Calculated properties

1. (310)-oriented Nb1 O4 Ru1 surface in I4_1md, tetragonal: r²SCAN+rVV10 surface energy per unit area 1.7 J m⁻²
2. Ga2 Ge1 N4 Zn1 in Pmn2_1, orthorhombic: DFT-HSE06 theoretical min. direct gap 3.23 eV, theoretical Eg (with SOC) 3.23 eV [experimental value: Ga2 Ge1 N4 Zn1 (alloy, P63mc): band gap 3.02 eV]
3. Ag3BiSe4 in C2/m, (20-1) surface: DFT-r2SCAN work function φ 5.4 eV
4. antiperovskite Sr3GeO in Pnma, orthorhombic: r²SCAN, of the electrons alone, at long wavelengths optical index n 3.351, birefringence magnitude 0.014
5. Al3 Au1 Hf2 in P6_3/mmc, hexagonal, spin-restricted: DFT-r2SCAN theoretical Eg 0.0 eV
6. Ag1 Al2 Cu1 O4 in P-6m2, hexagonal: DFT-r2SCAN electronic part of the relative permittivity at the r²SCAN level 5.30
7. Ga3 Ge1 Sm2 in Pmm2, orthorhombic: r²SCAN+rVV10 (remark: 4f moments left out) net magnetization 0.0 μB per atom
8. monoclinic zirconia in P2_1/c, monoclinic, start: r²SCAN: GW (G0W0 from r²SCAN) theoretical Eg 5.6 eV [experimental value: band gap 5.83 eV (monoclinic, direct)]
9. Mg1 N3 Zr2 in C2/m, monoclinic: DFT-r2SCAN compression modulus 220 GPa
10. As3 O8 Tl1 in P-3, trigonal: DFT-r2SCAN net magnetization 0.0 μB per atom
11. F3 Ga4 Ge2 H1 O9 in Pc, monoclinic: DFT-r2SCAN formation energy per atom -2.1 eV atom⁻¹
12. Ag4 Cd1 in I4/m, tetragonal: r²SCAN+rVV10 volume per atom 17 Å³/atom